Simulation summary

stannite-type HgCu2SiTe4 by DFT (PBEsol) -> lattice parameter a 6.113 angstrom, lattice parameter c 11.77 angstrom, mass per unit volume 6.537 g/cc, mean NN distance 2.585 angstrom, minimum interatomic distance 2.548 angstrom; vs measured: a = 6.092, c = 11.831 Å (tetragonal), density = 6.551 g/cm³ (stannite, 300 K, X-ray)
Ga3ZnSc3Ge2 (P-62m, no. 189) by r2SCAN meta-GGA -> lattice parameter a 6.832 angstrom, lattice parameter c 3.910 angstrom, mass per unit volume 5.827 g/cc, mean NN distance 2.638 angstrom, minimum interatomic distance 2.595 angstrom
α-Cr, substitutional yttrium dopant, substitution level 1/32 by r2SCAN meta-GGA -> lattice parameter a 2.862 angstrom, average nearest-neighbor distance at the 8-coordinate dopant site 2.607 angstrom, per-atom volume change ΔV/V0 3.455 %
D019 Ir3W (P6_3/mmc, no. 194) by r2SCAN meta-GGA -> lattice parameter a 5.510 angstrom, lattice parameter c 4.396 angstrom; vs measured: a = 5.499, c = 4.394 Å (powder, time-of-flight neutron diffraction)
Mg3Cd3SSe5 (Cm), Bi substituting for Mg (site 2 of 3), 1 in 9 by r2SCAN meta-GGA -> lattice parameter a 15.70 angstrom, unit-cell edge length b 4.277 angstrom, lattice parameter c 10.22 angstrom, average nearest-neighbor distance at the 4-coordinate dopant site 2.942 angstrom, per-atom volume change ΔV/V0 2.313 %
ordered W0.5Mo0.5Al5 (P312, no. 149) by r2SCAN meta-GGA -> lattice parameter a 4.867 angstrom, lattice parameter c 8.823 angstrom
CdSe (Fm-3m, no. 225), mercury incorporated on the cadmium sublattice, substitution level 1/16 by DFT (PBEsol) -> lattice parameter a 5.646 angstrom, average nearest-neighbor distance at the 6-coordinate dopant site 2.851 angstrom, per-atom volume change ΔV/V0 0.981 %
La8Ge5Bi (I-4, no. 82) by r2SCAN meta-GGA -> lattice parameter a 9.500 angstrom, lattice parameter c 9.440 angstrom
WZn3N4 (I-42m, no. 121) by r2SCAN meta-GGA -> lattice parameter a 4.615 angstrom, lattice parameter c 9.114 angstrom
ordered Hf0.5Zr1.5Pd (P4mm, no. 99), zinc incorporated on the palladium sublattice (next to 8 Zr), substitution level 1/8 by r2SCAN meta-GGA -> lattice parameter a 3.291 angstrom, lattice parameter c 11.03 angstrom, average nearest-neighbor distance at the 8-coordinate dopant site 2.923 angstrom, per-atom volume change ΔV/V0 0.376 %
TaW2S4Se2 (Cm) by r²SCAN+D3(BJ) -> lattice parameter a 12.58 angstrom, unit-cell edge length b 3.270 angstrom, lattice parameter c 9.794 angstrom
ordered InTe0.5Se0.25S0.25 (R3m, no. 160), antimony incorporated on the tellurium sublattice (site 1 of 2), substitution level 1/8 by r²SCAN+D3(BJ) (remark: doubtful: the k-mesh, or the interpolation on it, may be too coarse) -> lattice parameter a 4.147 angstrom, lattice parameter c 50.69 angstrom, average nearest-neighbor distance at the 3-coordinate dopant site 2.784 angstrom